Computed values

Crystal  Symmetry  Case  measured  Method  Remark  Result
IrNiSi  #216  -  -  r²SCAN  -  average volume per atom 13.9 A^3/atom
Cd3Zn3SSe5  P3m1  -  -  LAK  -  theoretical minimum direct energy gap 1.559 eV
α-GeTe  -  -1.6% equibiaxial strain in (0001)  unstrained GeTe (rhombohedral, R3m): highest zone-centre phonon = 122 cm⁻¹ (A1 mode, Raman)  MACE-MPA-0 (machine-learned potential)  without LO-TO splitting  highest-frequency Γ mode without LO–TO splitting 150 cm-1
Cd6S3Se2Te  Cm  -  -  GGA-PBEsol  -  theoretical minimum direct energy gap 0.429 eV
InSbSeTe2  -  sheet, on the lattice of BiSbSeTe2  -  LAK  doubtful  E_vac − E_VBM 5.72 eV
BiSb3Se6  -  2D sheet  -  DFT-LDA  -  E_vac − E_VBM 5.72 eV
rocksalt BaS  -  uniaxial strain ε = -2% along [001]  unstrained BaS (rock salt, Fm-3m): band gap = 3.78 eV (indirect)  HSE  -  theoretical electronic band gap 3.06 eV
SnHgS2  #160  fixed PbHgS2 cell  -  GGA-PBE  doubtful  electron effective mass m* 0.14 mₑ
PbGa2O4  #9  -0.75% equibiaxial strain in (001)  -  GGA-PBE  -  theoretical minimum direct energy gap 3.540 eV
Mg3Cd3S5Se  P3m1  -  -  PET-OMAD-S (machine-learned potential)  without LO-TO splitting  highest-frequency Γ mode without LO–TO splitting 341 cm-1
NaAgSe  #129  +1.5% equibiaxial strain in (001)  -  r²SCAN  -  E(ε) − E(0) 2.063 meV/atom; ⟨σ∥⟩ (tension positive) 0.868 GPa
In6AlAs5Sb2  #8  uniaxial strain ε = -0.5% along [010]  -  GGA-PBEsol  -  a-axis length 14.46 Å; b-axis length 4.329 Å; c 13.06 Å; D_calc 5.448 g/cc; average distance from each atom to its closest neighbor 2.615 Å; minimum distance from Sb to its nearest neighbors 2.670 Å
YSc2N3  I4/mmm  +2.4% biaxial strain in the (001) plane, other dimensions held  -  GGA-PBEsol  -  lowest optical phonon frequency at Γ (imaginary shown as negative) 85.98 cm-1
AlBAs2  #160  -  -  HSE06@PBE  -  theoretical electronic band gap 1.09 eV
CrRu4NbN6  #164  -  -  DFT-LDA  doubtful: it includes the strain energy of another functional's geometry  formation energy -0.28 eV atom⁻¹
Mn2BiCl  #187  -  -  GGA-PBEsol  -  largest local spin magnetic moment μ_spin 4.128 μ_B
In2AlAs3  #156  -  -  DFT-LDA  -  formation energy -0.27 eV atom⁻¹
Ba2PbSn3O9  #123  -  -  MACE-MPA-0 (machine-learned potential)  without LO-TO splitting  highest-frequency Γ mode without LO–TO splitting 668 cm-1
LaB4  P4/mbm  -  volume = 11.21 Å³/atom (diffraction)  PET-MAD-S 1.6 (machine-learned potential)  -  average volume per atom 11.2 A^3/atom
CsBa2AsCl2  #187  -  -  GGA-PBE  -  lowest optical phonon frequency at Γ (imaginary shown as negative) 24.82 cm-1
Co  #225  -  Co (cubic close-packed (fcc), nanocrystalline, Fm-3m): ordered moment = 1.8 μB (film, 21.6 nm, for Co, 300 K, SQUID magnetometry)  DFT-LDA  -  electronic density of states near the Fermi level (within about 0.2 eV) 1.136 states/eV per atom; average Fermi velocity 3.774 10⁵ m/s; electron spin polarization in an energy window around EF -73.47 %; largest local spin magnetic moment μ_spin 1.663 μ_B
HfSiC2  P3m1  -  -  RPBE  doubtful  electron effective mass m* 0.80 mₑ
AgBP2S6  -  2D sheet  -  r2SCAN+rVV10  -  electron effective mass m* 0.70 mₑ
KNaInHg  P4/nmm  -  -  PET-OMat-S (machine-learned potential)  -  average volume per atom 32.9 A^3/atom
CaBe2As2  #164  -  -  PBE+D3(BJ)  -  average volume per atom 17.0 A^3/atom
HfSnS4  #156  -  -  PBE+D3(BJ)  -  directionally averaged hole effective mass (harmonic mean) 0.819 mₑ
HfZr2SnS8  I-4  -  -  HSE06@PBE  -  theoretical electronic band gap 1.90 eV
GeBiInSe4  -  2D sheet  -  HSEsol  -  theoretical electronic band gap 0.60 eV
Ta3AlC2 MAX phase  -  -  -  revTPSS  doubtful: it includes the strain energy of another functional's geometry  formation energy -0.67 eV atom⁻¹
In2GaSb3  P3m1  -  -  GGA-PBEsol  -  average volume per atom 32.6 A^3/atom
Ga3Sn  Cm  -  -  GGA-PBEsol  -  bulk modulus K 53 GPa
Au2CuClBr2  #156  -  -  PBE+D3(BJ)  -  formation energy 0.00 eV atom⁻¹